Calculated properties

1. CuAl2Cr3S8 (R3m), at 600 K: DFT (r2SCAN) lattice thermal conductivity (a) 5.6 W/(m K), lattice thermal conductivity (b) 5.6 W/(m K), lattice thermal conductivity (c) 5.2 W/(m K)
2. NaH6TeO6F (R3), temperature: 300 K: r2SCAN+rVV10 lattice thermal conductivity 2.4 W/(m K), isotopically pure lattice thermal conductivity 2.4 W/(m K), lattice thermal conductivity in 100 nm grains 2.0 W/(m K), lattice thermal diffusivity 0.99 mm²/s, isochoric heat capacity 2.42 MJ/(m³ K), heat capacity weighted anharmonic linewidth percent of frequency 5.2
3. WTeSe (P-3m1), temperature: 600 K: r2SCAN+rVV10 lattice thermal conductivity 12 W/(m K), isotopically pure lattice thermal conductivity 13 W/(m K), lattice thermal conductivity in 100 nm grains 7.3 W/(m K), lattice thermal diffusivity 7.0 mm²/s, isochoric heat capacity 1.77 MJ/(m³ K), heat capacity weighted anharmonic linewidth percent of frequency 0.61
4. Mo2O5 (Pmmn), at 600 K: r2SCAN+U+rVV10 lattice thermal conductivity 5.4 W/(m K), isotopically pure lattice thermal conductivity 5.4 W/(m K), lattice thermal conductivity in 100 nm grains 4.3 W/(m K), lattice thermal diffusivity 1.9 mm²/s, isochoric heat capacity 2.77 MJ/(m³ K), heat capacity weighted anharmonic linewidth percent of frequency 2.8
5. YAg2ScO4 (P-3m1), at 300 K: DFT (r2SCAN) lattice thermal conductivity 10 W/(m K), isotopically pure lattice thermal conductivity 10 W/(m K), lattice thermal conductivity in 100 nm grains 6.8 W/(m K), lattice thermal diffusivity 4.6 mm²/s, isochoric heat capacity 2.25 MJ/(m³ K), heat capacity weighted anharmonic linewidth percent of frequency 2.9
6. vacancy-ordered double perovskite Cs2TiCl6, temperature: 300 K: r2SCAN+rVV10 lattice thermal conductivity 0.84 W/(m K), isotopically pure lattice thermal conductivity 0.85 W/(m K), lattice thermal conductivity in 100 nm grains 0.68 W/(m K), lattice thermal diffusivity 0.62 mm²/s, isochoric heat capacity 1.35 MJ/(m³ K), heat capacity weighted anharmonic linewidth percent of frequency 4.1
7. Cs3AlGe2O7 (C2/c), temperature: 300 K: DFT (r2SCAN) lattice thermal conductivity 1.0 W/(m K), isotopically pure lattice thermal conductivity 1.0 W/(m K), lattice thermal conductivity in 100 nm grains 0.88 W/(m K), lattice thermal diffusivity 0.62 mm²/s, isochoric heat capacity 1.63 MJ/(m³ K), heat capacity weighted anharmonic linewidth percent of frequency 4.1
8. InGa2AlO6 (C2/c), temperature: 300 K: DFT (r2SCAN) lattice thermal conductivity 13 W/(m K), isotopically pure lattice thermal conductivity 13 W/(m K), lattice thermal conductivity in 100 nm grains 6.4 W/(m K), lattice thermal diffusivity 4.8 mm²/s, isochoric heat capacity 2.73 MJ/(m³ K), heat capacity weighted anharmonic linewidth percent of frequency 1.2
9. Sr3SmRhO6 (R-3c), at 600 K: DFT (r2SCAN) lattice thermal conductivity (a) 2.1 W/(m K), lattice thermal conductivity (b) 2.1 W/(m K), lattice thermal conductivity (c) 3.5 W/(m K)
10. olivine-type Mg2GeSe4, temperature: 600 K: DFT (r2SCAN) lattice thermal conductivity 1.4 W/(m K), isotopically pure lattice thermal conductivity 1.5 W/(m K), lattice thermal conductivity in 100 nm grains 1.2 W/(m K), lattice thermal diffusivity 0.85 mm²/s, isochoric heat capacity 1.70 MJ/(m³ K), heat capacity weighted anharmonic linewidth percent of frequency 5.8
11. cristobalite-like BPO4, temperature: 600 K: DFT (r2SCAN) lattice thermal conductivity (a) 23 W/(m K), lattice thermal conductivity (b) 23 W/(m K), lattice thermal conductivity (c) 20 W/(m K)
12. scheelite YbPO4, temperature: 300 K: DFT (r2SCAN) lattice thermal conductivity (a) 7.3 W/(m K), lattice thermal conductivity (b) 7.3 W/(m K), lattice thermal conductivity (c) 4.8 W/(m K); vs experiment: YbPO4 (I41/amd): thermal conductivity = 11.71 W/(m K) (polycrystal, 98% dense, 293 K, from thermal diffusivity and specific heat)
13. SrMn2S4 (Fdd2), temperature: 300 K: DFT (r2SCAN) lattice thermal conductivity 2.4 W/(m K), isotopically pure lattice thermal conductivity 2.4 W/(m K), lattice thermal conductivity in 100 nm grains 1.7 W/(m K), lattice thermal diffusivity 1.4 mm²/s, isochoric heat capacity 1.72 MJ/(m³ K), heat capacity weighted anharmonic linewidth percent of frequency 2.0
14. CdGeN2 (I-42d), temperature: 300 K: DFT (r2SCAN) lattice thermal conductivity 27 W/(m K), isotopically pure lattice thermal conductivity 28 W/(m K), lattice thermal conductivity in 100 nm grains 8.5 W/(m K), lattice thermal diffusivity 12 mm²/s, isochoric heat capacity 2.34 MJ/(m³ K), heat capacity weighted anharmonic linewidth percent of frequency 0.71
15. Sr2Mn3(HPO4)2(PO4)2 (P21/c), at 300 K: r2SCAN+U lattice thermal conductivity 1.1 W/(m K), isotopically pure lattice thermal conductivity 1.1 W/(m K), lattice thermal conductivity in 100 nm grains 1.1 W/(m K), lattice thermal diffusivity 0.51 mm²/s, isochoric heat capacity 2.23 MJ/(m³ K), heat capacity weighted anharmonic linewidth percent of frequency 5.3
16. Sc2Se3 (C2/c), at 300 K: DFT (r2SCAN) lattice thermal conductivity 3.9 W/(m K), isotopically pure lattice thermal conductivity 4.0 W/(m K), lattice thermal conductivity in 100 nm grains 2.5 W/(m K), lattice thermal diffusivity 2.4 mm²/s, isochoric heat capacity 1.62 MJ/(m³ K), heat capacity weighted anharmonic linewidth percent of frequency 1.6